- orthorhombic La₃NbO₇ [No. 62]: MACE-MPA-0+D3(BJ) (machine-learned potential) volume 15.1 Å³/atom [measured: volume = 14.94 Å³/atom (diffraction)]
- SrCu2Ga2 [P4/nmm]: HSE12 volume 19.4 Å³/atom
- triclinic C₆H₈N₁₀O₁₀ [No. 2], (010) biaxial strain, ε = +0.8%: r2SCAN+D3(BJ) volume 9.9 Å³/atom [measured: unstrained C6H8N10O10 (P-1): volume = 10.11 Å³/atom (173 K, diffraction)]
- trigonal BaSnV₂O₈ [No. 164]: PBEsol volume 16.2 Å³/atom
- rhombohedral CsRb₂Ag₃As₂ [No. 166], (0001) biaxial strain, ε = -1.5%: r2SCAN volume 30.4 Å³/atom
- Li7SbO6 [R3]: PBEsol volume 9.2 Å³/atom [measured: volume = 9.05 Å³/atom (diffraction)]
- rhombohedral Ba₆Zn₅O₁₅ [No. 155]: SevenNet-0 (machine-learned potential) volume 15.8 Å³/atom
- trigonal Ti₄TaCrGe₄ [No. 156]: r2SCAN volume 18.7 Å³/atom
- cubic AgInVF₆ [No. 216]: r2SCAN volume 17.1 Å³/atom
- tetragonal Ti₃Ag₂Al [No. 123]: HSE06 volume 16.6 Å³/atom
- GaInAl2N4 [C2/m], -0.75% uniaxial strain along [001]: r2SCAN volume 9.6 Å³/atom
- tetragonal HfMn₂Cu₃ [No. 123]: HSE06 (remark: doubtful) volume 15.4 Å³/atom
- rhombohedral Al₂NP [No. 160]: r2SCAN+D3(BJ) volume 14.8 Å³/atom
- Cu3TlS6 [Cmmm]: r2SCAN volume 19.0 Å³/atom
- orthorhombic SrSnS₂ [No. 38]: rev-vdW-DF2 volume 25.4 Å³/atom
- orthorhombic Sc₄Sb₃Se [No. 65]: MACE-MPA-0 (machine-learned potential) volume 24.4 Å³/atom